DFT results

formula & symmetry & case & method & remark & result & observed \\
\hline
K2NaRhI4Br2 & C2/m & - & DFT-PBEsol & doubtful & conduction-band effective mass 0.81 m_0 & - \\
SnHgCuAgS$_4$ & No. 82 & +1.5% isotropic strain within the (100) plane & MACE-MPA-0 (machine-learned potential) & - & lowest optical phonon frequency at Γ (imaginary shown as negative) 34.62 cm⁻¹ & - \\
GaZn$_3$Zr$_2$ & No. 25 & - & DFT-HSE06 & - & bulk modulus K 113 GPa & - \\
CuSrH$_3$ & No. 36 & - & PET-OMAD-S (machine-learned potential) & without LO-TO splitting & highest-frequency Γ mode without LO–TO splitting 1555 cm⁻¹ & - \\
rutile GeO$_2$ & No. 136 & +2% axial strain along [001] at fixed cross-section & QSGW & - & theoretical electronic band gap 4.81 eV & unstrained GeO2 (rutile, P42/mnm): band gap 4.68 eV (10 K, optical absorption) \\
SnInPdMg & No. 156 & - & r²SCAN+SOC & - & DOS near E$_F$ (about ±0.2 eV) 0.339 states/eV per atom; mean magnitude of the group velocity on the Fermi surface 8.523 10⁵ m/s & - \\
Cu$_3$Si$_2$ & No. 166 & - & SevenNet-l3i5 (machine-learned potential) & - & lowest optical phonon frequency at Γ (imaginary shown as negative) 73.71 cm⁻¹ & - \\
Al$_5$ScN$_6$ & No. 156 & +3% isotropic strain within the (0001) plane & PET-OMAD-S (machine-learned potential) & - & average volume per atom 11.4 Å³/atom & - \\